First-principles data

Calculations on Se [R$\bar{3}$m] with r2SCAN+D3(BJ) yield a lattice parameter a of 3.402 Å, a cell parameter along the c axis of 15.62 Å, a crystallographic density D$_x$ of 5.024 g/cm3, a mean nearest-neighbor separation of 2.155 Å, a minimum distance from Se to its nearest neighbors of 2.155 Å and a maximum first-shell bond length around selenium of 2.155 Å. Experiment gives Se (α, blue, hexagonal, P3121) a density of 4.79 g/cm³ (293 K).
With r2SCAN meta-GGA, we obtain for AlBPSb [Pm] ((001) plane strained biaxially by -1%) a lattice parameter a of 6.140 Å, a b of 3.685 Å, a cell parameter along the c axis of 6.735 Å, a crystallographic density D$_x$ of 4.153 g/cm3, a mean nearest-neighbor separation of 2.168 Å and a minimum distance from B to its nearest neighbors of 1.963 Å.
With r2SCAN meta-GGA, we obtain for Hf2Ta3Sb4 [Cm] a lattice parameter a of 14.71 Å, a b of 3.619 Å, a cell parameter along the c axis of 10.34 Å, a crystallographic density D$_x$ of 11.52 g/cm3, a mean nearest-neighbor separation of 2.839 Å and a conventional-cell β of 133.4 °.
With r2SCAN+D3(BJ), we obtain for TiMo$_3$Se$_6$Te$_2$ [Imm2] ((010) plane strained biaxially by +1.5%) a lattice parameter a of 3.442 Å, a b of 26.04 Å, a cell parameter along the c axis of 6.006 Å, a crystallographic density D$_x$ of 6.567 g/cm3, a mean nearest-neighbor separation of 2.573 Å and a minimum distance from Ti to its nearest neighbors of 2.550 Å.
Calculations on MgIn$_2$Se$_4$ [R$\bar{3}$m] with HSE06+D3 yield a lattice parameter a of 4.067 Å, a cell parameter along the c axis of 40.19 Å, a crystallographic density D$_x$ of 4.931 g/cm3, a mean nearest-neighbor separation of 2.564 Å and a smallest separation between any indium atom and another atom of 2.493 Å. As measured, MgIn2Se4 (R-3m) has a = 4.03, c = 39.7 Å.
Calculations on Ta2W3N5 [Amm2] (at 10 GPa) with r2SCAN meta-GGA yield a lattice parameter a of 2.868 Å, a b of 2.864 Å, a cell parameter along the c axis of 24.87 Å, a crystallographic density D$_x$ of 15.99 g/cm3, a mean nearest-neighbor separation of 2.183 Å and a minimum distance from W to its nearest neighbors of 2.169 Å.
With r2SCAN meta-GGA, we obtain for Ir3Si [I4/mcm] (+4.5% biaxial strain in the (001) plane) a lattice parameter a of 5.491 Å, a cell parameter along the c axis of 7.663 Å, a crystallographic density D$_x$ of 17.39 g/cm3, a mean nearest-neighbor separation of 2.472 Å, a minimum distance from Si to its nearest neighbors of 2.380 Å and a maximum first-shell bond length around silicon of 2.745 Å. Experiment gives unstrained Ir3Si (I4/mcm) a density of 18.511 g/cm³ (X-ray). Experiment gives unstrained Ir3Si (U3Si type, I4/mcm) a = 5.222, c = 7.954 Å.
With r2SCAN meta-GGA, we obtain for FeBiO$_4$ [I4$_1$/a] a lattice parameter a of 5.097 Å, a cell parameter along the c axis of 11.29 Å, a crystallographic density D$_x$ of 7.445 g/cm3, a mean nearest-neighbor separation of 1.838 Å, a minimum distance from Fe to its nearest neighbors of 1.753 Å and a maximum first-shell bond length around iron of 1.753 Å.
With HSE06 hybrid DFT, we obtain for PbHfS$_3$ [R3c] a lattice parameter a of 6.918 Å, a cell parameter along the c axis of 17.20 Å, a crystallographic density D$_x$ of 6.733 g/cm3, a mean nearest-neighbor separation of 2.582 Å, a minimum distance from Pb to its nearest neighbors of 2.951 Å and a maximum first-shell bond length around lead of 2.964 Å. As measured, PbHfS3 (orthorhombic, Pnma) has a density of 6.84 g/cm³ (X-ray density).
Calculations on TaMnNi$_5$Rh [Pmmm] (-1.6% [010] uniaxial strain) with r2SCAN meta-GGA yield a lattice parameter a of 3.687 Å, a b of 5.054 Å, a cell parameter along the c axis of 5.172 Å, a crystallographic density D$_x$ of 10.89 g/cm3, a mean nearest-neighbor separation of 2.495 Å and a minimum distance from Mn to its nearest neighbors of 2.527 Å.
With r2SCAN meta-GGA, we obtain for Mo2RhNi [Pmmn] (+0.75% biaxial strain in the (001) plane) a lattice parameter a of 4.386 Å, a b of 5.348 Å, a cell parameter along the c axis of 4.731 Å, a crystallographic density D$_x$ of 10.58 g/cm3, a mean nearest-neighbor separation of 2.642 Å and a minimum distance from Rh to its nearest neighbors of 2.674 Å.
Calculations on Sc$_2$Fe$_2$CSn$_2$ [C2/m] (spin polarisation off) with r2SCAN meta-GGA yield a lattice parameter a of 10.80 Å, a b of 3.614 Å, a cell parameter along the c axis of 7.092 Å, a crystallographic density D$_x$ of 6.425 g/cm3 and a mean nearest-neighbor separation of 2.168 Å.
Calculations on WC-type ZrTe with r2SCAN meta-GGA yield a lattice parameter a of 3.808 Å, a cell parameter along the c axis of 3.867 Å, a crystallographic density D$_x$ of 7.484 g/cm3, a mean nearest-neighbor separation of 2.928 Å, a minimum distance from Te to its nearest neighbors of 2.928 Å and a maximum first-shell bond length around tellurium of 2.928 Å. Measurements on ZrTe (P-6m2) find a = 3.76, c = 3.86 Å (powder).
With r2SCAN meta-GGA, we obtain for Nb2PtPd3 [Pmm2] (-0.75% biaxial strain in the (100) plane) a lattice parameter a of 2.846 Å, a b of 3.909 Å, a cell parameter along the c axis of 8.382 Å, a crystallographic density D$_x$ of 12.47 g/cm3, a mean nearest-neighbor separation of 2.774 Å and a minimum distance from Pt to its nearest neighbors of 2.780 Å.
With rVV10, we obtain for C$_{18}$H$_{12}$ClN$_3$O$_3$ [P$\bar{1}$] a lattice parameter a of 5.690 Å, a b of 7.342 Å, a cell parameter along the c axis of 17.99 Å, a crystallographic density D$_x$ of 1.604 g/cm3, a mean nearest-neighbor separation of 1.206 Å and a minimum distance from Cl to its nearest neighbors of 1.765 Å. As measured, it has a = 5.882, b = 7.542, c = 18.054 Å (single crystal, 293 K, single-crystal X-ray diffraction, on the paper's own axes).
Calculations on BaZn2As2 [P-3m1] (-2% biaxial strain in the (0001) plane) with r2SCAN meta-GGA yield a lattice parameter a of 4.197 Å, a cell parameter along the c axis of 7.674 Å, a crystallographic density D$_x$ of 5.929 g/cm3, a mean nearest-neighbor separation of 2.672 Å, a minimum distance from Zn to its nearest neighbors of 2.524 Å and a maximum first-shell bond length around zinc of 2.600 Å.
With r2SCAN meta-GGA, we obtain for La2CuN3 [Immm] a lattice parameter a of 3.647 Å, a b of 3.925 Å, a cell parameter along the c axis of 12.61 Å, a crystallographic density D$_x$ of 7.056 g/cm3, a mean nearest-neighbor separation of 2.138 Å and a minimum distance from Cu to its nearest neighbors of 1.962 Å.
With DFT (PBEsol), we obtain for Sr$_3$RuFe$_2$O$_9$ [P4/mmm] a lattice parameter a of 3.810 Å, a cell parameter along the c axis of 11.70 Å, a crystallographic density D$_x$ of 6.057 g/cm3 and a mean nearest-neighbor separation of 2.060 Å.
Calculations on MoCo$_2$Al [Fm$\bar{3}$m] (parallel spin alignment) with DFT (PBEsol) yield a lattice parameter a of 5.816 Å, a crystallographic density D$_x$ of 8.131 g/cm3 and a mean nearest-neighbor separation of 2.518 Å.
With HSE06 hybrid DFT, we obtain for Mg2Ge2PSb3 [C2] a lattice parameter a of 13.14 Å, a b of 6.308 Å, a cell parameter along the c axis of 6.193 Å, a crystallographic density D$_x$ of 4.275 g/cm3, a mean nearest-neighbor separation of 2.512 Å and a conventional-cell β of 116.7 °.
Calculations on C$_8$H$_8$OS$_2$ [P$\bar{1}$] with r2SCAN+D3(BJ) (remark: doubtful: the cell may not be fully relaxed) yield a lattice parameter a of 6.752 Å and a b of 7.852 Å.
With r2SCAN meta-GGA, we obtain for h-ZrRuP [P-62m] (+1% biaxial strain in the (11-20) plane) a lattice parameter a of 6.483 Å, a cell parameter along the c axis of 3.844 Å, a crystallographic density D$_x$ of 8.024 g/cm3, a mean nearest-neighbor separation of 2.541 Å, a minimum distance from Ru to its nearest neighbors of 2.466 Å and a maximum first-shell bond length around ruthenium of 3.050 Å. When unstrained ZrRuP (Fe2P type, P-62m) is measured, a = 6.459, c = 3.778 Å (298 K).
Calculations on HgVS2 [Pmc21] (spins ferromagnetic) with rVV10 yield a lattice parameter a of 9.107 Å, a b of 3.212 Å, a cell parameter along the c axis of 5.623 Å, a crystallographic density D$_x$ of 6.374 g/cm3 and a mean nearest-neighbor separation of 2.485 Å.
Calculations on Fr$_2$CuCl$_5$ [P4/mmm] ((001) plane strained biaxially by -0.75%) with r2SCAN meta-GGA yield a lattice parameter a of 7.246 Å, a cell parameter along the c axis of 5.177 Å, a crystallographic density D$_x$ of 4.196 g/cm3, a mean nearest-neighbor separation of 2.656 Å, a minimum distance from Cl to its nearest neighbors of 2.283 Å and a maximum first-shell bond length around chlorine of 2.589 Å.